First-principles data

## CeSn3 (Pm-3m)
DFT-LDA results
spin moment of cerium: 0.00 μB

## barium manganese fluoride (Cmc21)
MS2, Reuss's bound, as under hydrostatic pressure results
incompressibility: 53 GPa

## sulvanite Cu3NbSe4 (P-43m)
GGA-PBE results
lattice constant a: 5.726 Å
measured: a = 5.655 Å (powder XRD)

## wurtzite aluminum nitride (P63mc)
HSE06 hybrid DFT results
formation energy from the elements: -1.51 eV/atom
measured: formation enthalpy -318 kJ/mol (hexagonal, 298.15 K)